{"compound": "aluminum indium nitride AlIn3N4", "space_group": "Cm", "system": "(010) biaxial strain, ε = -2.25%", "method": "PBEsol", "calculated min. direct gap [eV]": 0.571}
{"compound": "cadmium copper lead oxide CdCuPb2O4", "space_group": "I4mm", "method": "rVV10", "volume per atom [Å^3/atom]": 17.4}
{"compound": "silicon carbide (SiC)", "space_group": "P-6m2", "system": "initialized in the P-6m2 phase", "method": "rev-vdW-DF2", "elastic tensor component C33 [GPa]": 31.21, "elastic tensor component C44 [GPa]": 12.52, "νH": 0.232, "measured": "SiC (α, P63mc): Poisson's ratio 0.19 (ceramic)"}
{"compound": "titanium cobalt phosphide Ti2Co12P7", "space_group": "P-6", "method": "WC", "DOS within ~0.4 eV of EF [states/eV per atom]": 0.834, "maximum site-projected spin moment [μ_B]": 0.649}
{"compound": "titanium tin tantalum sulfide TiSnTaS6", "system": "two-dimensional crystal, strained +3.6% along both in-plane axes", "method": "LDA", "remark": "doubtful", "work function [eV]": 6.21}
{"compound": "intermetallic TaMnFe", "space_group": "Amm2", "method": "PET-OMat-S (machine-learned potential)", "G_VRH [GPa]": 80.02, "polycrystalline Young's modulus (Hill) [GPa]": 212.1, "νH": 0.326, "polycrystalline longitudinal sound velocity [km s⁻¹]": 4.967, "polycrystalline transverse sound velocity [km s⁻¹]": 2.526, "Debye characteristic temperature from elastic data [K]": 359.6}
{"compound": "GeSi2Sn", "space_group": "P-4m2", "system": "uniaxial [001] strain of -3%", "method": "MACE-MPA-0 (machine-learned potential)", "E_strained − E_unstrained [meV per atom]": 4.366, "uniaxial stress σ (positive in tension) [GPa]": -1.890}
{"compound": "Al2AsGaSb2", "space_group": "Imm2", "method": "PBE", "volume per atom [Å^3/atom]": 28.1}
{"compound": "InGaAlN3", "space_group": "P3m1", "method": "SevenNet-0 (machine-learned potential)", "formation enthalpy [eV per atom]": -0.55}
{"compound": "rock-salt calcium oxide", "space_group": "Fm-3m", "method": "GW (G₀W₀@PBE)", "calculated band gap Eg [eV]": 5.97, "measured": "band gap 6.9 eV (direct, from optical data)"}
{"compound": "MoP", "space_group": "P-6m2", "system": "+1.6% uniaxial strain along [0001]", "method": "PET-OMAD-S (machine-learned potential)", "volume per atom [Å^3/atom]": 14.1, "measured": "unstrained MoP (P-6m2): volume 14.35 Å³/atom (diffraction)"}
{"compound": "dyscrasite (Ag3Sb)", "space_group": "Pmm2", "system": "uniaxial [001] strain of -2%", "method": "r²SCAN", "volume per atom [Å^3/atom]": 19.7, "measured": "unstrained Ag3Sb (Pmm2): volume 18.69 Å³/atom (diffraction)"}
{"compound": "tantalum platinum silicide Ta5Pt3Si8", "space_group": "Pm", "method": "r²SCAN", "average first-shell bond length around the Ta site [Å]": 2.876}
{"compound": "BN2Sb", "space_group": "P3m1", "method": "PET-OMAD-S (machine-learned potential)", "volume per atom [Å^3/atom]": 10.6}
{"compound": "GeSi", "space_group": "P-6m2", "method": "PBE", "volume per atom [Å^3/atom]": 21.9}
{"compound": "indium scandium aluminum nitride InSc3Al2N6", "space_group": "P3m1", "system": "with the lattice vectors of InGa3Al2N6", "method": "PBE", "calculated min. direct gap [eV]": 1.821}